DFT results

Task: estimate the DFT (r2SCAN) result for ZnIr2La2 in C2/c, no. 15.
Answer: cell volume per atom 22.2 Å³/atom

Q: What does r2SCAN+rVV10 give for Pd2S3 in Pmmn, no. 59?
A: The cell volume per atom is 21.2 Å³/atom.

Q: What does r2SCAN+U give for NiTlRb2F6 in R-3, no. 148?
A: The cell volume per atom is 16.9 Å³/atom.

Task: estimate the r2SCAN+rVV10 result for Rb4BrClF2 in Imma, no. 74.
Answer: cell volume per atom 28.7 Å³/atom

Q: What does DFT (r2SCAN) give for Y5Mg2Fe2 in Cmce?
A: The cell volume per atom is 26.4 Å³/atom.

Task: estimate the DFT (r2SCAN) result for BiGaRh2Nb2 in I-42d, no. 122.
Answer: cell volume per atom 19.2 Å³/atom

Q: What does DFT (r2SCAN) give for Ga3AgZr3 in C2/m, no. 12?
A: The cell volume per atom is 18.9 Å³/atom.

Q: What does DFT (r2SCAN) give for Ga4AuSr in Cmcm, no. 63?
A: The cell volume per atom is 20.3 Å³/atom.

Q: What does DFT (r2SCAN) give for Mg3AgAu in C2/m?
A: The cell volume per atom is 18.6 Å³/atom.

Task: estimate the r2SCAN+rVV10 result for BiYbSr2Na3As2 in Amm2, no. 38.
Answer: cell volume per atom 27.4 Å³/atom

Q: What does r2SCAN+rVV10 give for NpIn2Br8 in C2/m, no. 12?
A: The cell volume per atom is 37.2 Å³/atom.

Task: estimate the r2SCAN+rVV10 result for Rb3Y3PuS8 in R-3m.
Answer: cell volume per atom 28.7 Å³/atom

Task: estimate the DFT (r2SCAN) result for Ga4Ru5W in P4/mmm, no. 123.
Answer: cell volume per atom 13.8 Å³/atom

Q: What does DFT (r2SCAN) give for CuPd3Mg2 in P-3m1, no. 164?
A: The cell volume per atom is 14.6 Å³/atom.

Q: What does DFT (r2SCAN) give for Fe3Cr3SiAs2 in P-62m, no. 189?
A: The cell volume per atom is 13.2 Å³/atom.

Q: What does DFT (r2SCAN) give for ScAg2Ga in P63/mmc?
A: The cell volume per atom is 18.5 Å³/atom.

Task: estimate the DFT (r2SCAN) result for Ni6GaB2 in Immm.
Answer: cell volume per atom 9.6 Å³/atom

Task: estimate the r2SCAN+rVV10 result for CaGa2I6 in R3.
Answer: cell volume per atom 39.7 Å³/atom

Q: What does DFT (r2SCAN) give for Ir7La4Ge6 in Im-3m, no. 229?
A: The cell volume per atom is 18.8 Å³/atom.

Task: estimate the DFT (r2SCAN) result for delafossite ScAgO2 in R-3m, no. 166.
Answer: cell volume per atom 13.8 Å³/atom

Task: estimate the DFT (r2SCAN) result for BaPdPtGa3 in Cmcm.
Answer: cell volume per atom 23.0 Å³/atom

Task: estimate the DFT (r2SCAN) result for GaPdSc2 in P4/mmm, no. 123.
Answer: cell volume per atom 18.3 Å³/atom

Task: estimate the DFT (r2SCAN) result for RuTa4C2 in Cmcm, no. 63.
Answer: cell volume per atom 13.8 Å³/atom

Q: What does r2SCAN+rVV10 give for K4(CO3)2·3H2O in C2/c, no. 15?
A: The cell volume per atom is 11.5 Å³/atom.

Q: What does r2SCAN+rVV10 give for K4OSe in P2_1/c, no. 14?
A: The cell volume per atom is 29.3 Å³/atom.

Task: estimate the DFT (r2SCAN) result for Pt2Sc2Ba in I4/mmm, no. 139.
Answer: cell volume per atom 24.4 Å³/atom

Task: estimate the r2SCAN+rVV10 result for Ti8SrS16 in P-3m1, no. 164.
Answer: cell volume per atom 20.9 Å³/atom

Task: estimate the r2SCAN+rVV10 result for GaLa4SeS2 in P2/m, no. 10.
Answer: cell volume per atom 27.5 Å³/atom

Task: estimate the DFT (r2SCAN) result for HfCoAl5 in P4/mmm.
Answer: cell volume per atom 15.8 Å³/atom

When ZrSi2 (Cmcm) is measured, the volume is 16.79 Å³/atom (diffraction).
Q: What does DFT (r2SCAN) give for ZrSi2 in Fddd, no. 70?
A: The cell volume per atom is 16.6 Å³/atom.

Q: What does DFT (r2SCAN) give for SnCu2Ca5 in I4/mcm, no. 140?
A: The cell volume per atom is 28.5 Å³/atom.

Q: What does DFT (r2SCAN) give for AlMnFe2 in I4mm, no. 107?
A: The cell volume per atom is 12.7 Å³/atom.